Task: estimate the DFT-HSE06 result for LaSbO3 in Pnma, orthorhombic.
Answer: calculated E_gap 0.94 eV

Task: estimate the r2SCAN+U result for MnMoO4 in P-421m.
Answer: magnetization M 0.83 Bohr magnetons per atom

Task: estimate the r2SCAN+rVV10 result for BeGeW2Te6 in P-1, triclinic.
Answer: ρ_calc 7.45 g/cm^3, E_hull (compound itself excluded from the hull) 40 meV atom⁻¹, cohesive energy 4.11 eV atom⁻¹ and DOS(EF) 0.07 per eV per atom

Q: What does DFT-r2SCAN give for IrOs2O6 in P42/mnm, tetragonal?
A: The formation energy is -1.04 eV atom⁻¹.

Q: What does DFT-r2SCAN give for Mn3Pd in P-4m2, tetragonal?
A: The ρ_calc is 7.61 g/cm^3, the E_hull (compound itself excluded from the hull) is 4 meV atom⁻¹, the cohesive energy is 3.71 eV atom⁻¹ and the DOS(EF) is 0.58 per eV per atom.

Q: What does DFT-r2SCAN give for Mo2N in Pmmn, orthorhombic?
A: The formation energy is -0.36 eV atom⁻¹.
Measurements on Mo2N (phase not stated) find a formation enthalpy of -19.5 kcal/mol, or -0.2819 eV/atom (298 K).

Q: What does r2SCAN+rVV10 give for Cu2AsF in P4122, tetragonal?
A: The calculated E_gap is 1.29 eV.

Task: estimate the r2SCAN+U result for BaYNiO4 in P-1, triclinic.
Answer: V/N 13.3 Å³/atom

Task: estimate the DFT-r2SCAN result for a (010) slab of TiVN2 in Pmmn, orthorhombic.
Answer: surface energy 1.46 J/m²

Q: What does r2SCAN+U give for Ni2VO4 in I41/amd, tetragonal?
A: The maximum local magnetic moment is 1.66 μB and the magnetization is 0.49 T.

Task: estimate the r2SCAN+rVV10 result for a (11-1) slab of SbB3O6 in C2, monoclinic.
Answer: surface energy 0.87 J/m²

Task: estimate the r2SCAN+U result for Sc2V9O12 in P-3m1, trigonal.
Answer: formation energy -2.47 eV atom⁻¹

Q: What does r2SCAN+rVV10 give for La2ZnNiS6 in P1, triclinic?
A: The ρ_calc is 4.81 g/cm^3, the E_hull (compound itself excluded from the hull) is 125 meV atom⁻¹, the cohesive energy is 4.84 eV atom⁻¹ and the DOS(EF) is 0.19 per eV per atom.

Task: estimate the r2SCAN+rVV10 result for PtIn2GeS5 in P-1.
Answer: V/N 21.2 Å³/atom

Task: estimate the DFT-r2SCAN result for Ag2AlO(BO3) in P21/c, monoclinic.
Answer: V/N 13.1 Å³/atom

Q: What does G0W0 with spin-orbit coupling give for SiNBr in Pca21, orthorhombic?
A: The calculated E_gap is 6.91 eV.

Task: estimate the r2SCAN+rVV10 result for KBa3PbBi in Pmc21.
Answer: magnetization M 0.00 Bohr magnetons per atom

Q: What does DFT-r2SCAN give for Fe2CoGe in P4/mmm, tetragonal?
A: The magnetization M is 1.81 Bohr magnetons per atom.
In the lab, Fe2CoGe (F-43m) shows a saturation moment per atom of 1.25 μB (polycrystal, 5 K, SQUID magnetometry at 5 T).

Task: estimate the DFT-r2SCAN result for Mn2CN in P-4m2, tetragonal.
Answer: ρ_calc 5.16 g/cm^3, E_hull (compound itself excluded from the hull) 358 meV atom⁻¹, cohesive energy 4.74 eV atom⁻¹ and DOS(EF) 0.60 per eV per atom

Task: estimate the r2SCAN+rVV10 result for PdGa2Se4 in P42/mnm.
Answer: magnetization M 0.00 Bohr magnetons per atom

Q: What does r2SCAN+DMFT at 600 K with a fixed double counting give for Ta2V6Fe4Ru12ZnGe7 in F-43m (double counting: fixed, bands: r2scan, kelvin: 600)?
A: The smaller of the magnetic-ion shares of the valence and conduction band edge states in DMFT, taken as 0 when no gap exists or a wide band sets it is 0.00 %.

Task: estimate the r2SCAN+rVV10 result for LaSnTaO6 in P312, trigonal.
Answer: calculated E_gap 4.04 eV

Q: What does DFT-r2SCAN give for V7Tc7Ni3Al4B14 in Amm2, orthorhombic?
A: The modulus of rigidity (G) is 170 GPa and the E is 420 GPa.

Q: What does r2SCAN+U give for Ru2VO4F2 in Pc, monoclinic?
A: The ρ_calc is 5.98 g/cm^3, the E_hull (compound itself excluded from the hull) is 81 meV atom⁻¹ and the DOS(EF) is 0.24 per eV per atom.

Task: estimate the DFT-r2SCAN result for Mn4Tl3As4 in I4/mmm, tetragonal.
Answer: V/N 23.4 Å³/atom

Task: estimate the DFT-r2SCAN result for CrAgAl2 in Fm-3m, cubic.
Answer: magnetization M 0.96 Bohr magnetons per atom

Task: estimate the DFT-r2SCAN result for Al2IrO6 in P-31m.
Answer: modulus of rigidity (G) 166 GPa and E 409 GPa

Q: What does r2SCAN+rVV10 give for Hg4SiO4 in P-421c, tetragonal?
A: The V/N is 18.2 Å³/atom.

Task: estimate the r2SCAN+rVV10 result for MnTaTe2 in P3m1, trigonal.
Answer: ρ_calc 7.92 g/cm^3, E_hull (compound itself excluded from the hull) 223 meV atom⁻¹, cohesive energy 4.45 eV atom⁻¹ and DOS(EF) 0.08 per eV per atom

Q: What does DFT-r2SCAN give for Ca4Y4Mn2Fe2GaZr3O24 in Cc, monoclinic?
A: The maximum local magnetic moment is 3.89 μB, the magnetization is 0.00 T and the energy of the lowest non-ferromagnetic order relative to the ferromagnetic state is -32 meV per magnetic atom.

Task: estimate the r2SCAN+rVV10 result for Bi2PdHfO6 in Ima2, orthorhombic.
Answer: ρ_calc 8.98 g/cm^3, E_hull (compound itself excluded from the hull) 96 meV atom⁻¹ and cohesive energy 5.20 eV atom⁻¹

Q: What does DFT-HSE06 give for Mg3GaN3 in P2/m?
A: The calculated minimum direct energy gap is 2.69 eV.